With r2SCAN, we obtain for InGaAl2N4 [P-42m] (+0.8% biaxial strain in the (110) plane) a calculated band gap of 2.26 eV. Calculations on cubic AlNaCs<sub>2</sub>F<sub>6</sub> (ε<sub>biax</sub> = -2% in the (001) plane) with PET-OMat-S (machine-learned potential) yield a volume of 16.6 Å³/atom. As measured, unstrained AlNaCs2F6 (R-3m) has a volume of 16.42 Å³/atom (diffraction).